First-principles data

CaHg2Zn2S5 (R3m) was studied in r2SCAN meta-GGA, where its average volume per atom equals 24.1 Å^3/atom.
BaMnGa2Ge (P4/mmm) (under biaxial strain of +1.2% in the (100) plane) was studied in r2SCAN meta-GGA, where its average volume per atom equals 21.3 Å^3/atom.
Within r²SCAN+D3(BJ), BaAg2SiSe4 (I-42m) is found to have an average volume per atom of 25.7 Å^3/atom.
Within HSE06 hybrid DFT, Co2NiPt2Cu (I4/mmm) is found to have an average volume per atom of 13.5 Å^3/atom.
TaFeAuAl (F-43m) was studied in DFT-LDA (remark: not the ground state), where its average volume per atom equals 14.7 Å^3/atom.
C38-type manganese aluminum germanide (under biaxial strain of +2% in the (110) plane) was studied in HSE12 (remark: doubtful), where its average volume per atom equals 17.5 Å^3/atom. Experiment gives unstrained MnAlGe (P4/nmm) a volume of 15.15 Å³/atom (diffraction).
Within HSE06 hybrid DFT, delta-Pd2Al3 (P-3m1) (4.5 GPa) is found to have an average volume per atom of 15.4 Å^3/atom.
ordered In0.75Ga0.25Sb0.25As0.75 (Amm2) (under biaxial strain of +3.6% in the (100) plane) was studied in r²SCAN+D3(BJ), where its average volume per atom equals 29.6 Å^3/atom.
LiCdCl3 (Pm-3m) was studied in r2SCAN meta-GGA, where its average volume per atom equals 27.6 Å^3/atom.
Within PET-MAD-S 1.6 (machine-learned potential), ordered Mg0.5Zn0.5S0.5Se0.5 (R3m) is found to have an average volume per atom of 22.8 Å^3/atom.
Within r2SCAN meta-GGA, Ca3BrCl5 (Amm2) is found to have an average volume per atom of 24.6 Å^3/atom.
CaMn2P2 (P-3m1) (-0.75% axial strain in the [0001] direction) was studied in r2SCAN meta-GGA, where its average volume per atom equals 17.7 Å^3/atom.
Within BLYP, Sc2AuIn (P4/mmm) (1 GPa) is found to have an average volume per atom of 21.8 Å^3/atom.
ordered Ba0.5Sr0.5F (R-3m) (under biaxial strain of +1.5% in the (0001) plane) was studied in PET-MAD-S 1.6 (machine-learned potential), where its average volume per atom equals 29.1 Å^3/atom.
TaRuFeZn (Imm2) was studied in HISS (remark: doubtful), where its average volume per atom equals 14.2 Å^3/atom.
Within MS0, ScZrF6 (Fm-3m) is found to have an average volume per atom of 17.7 Å^3/atom.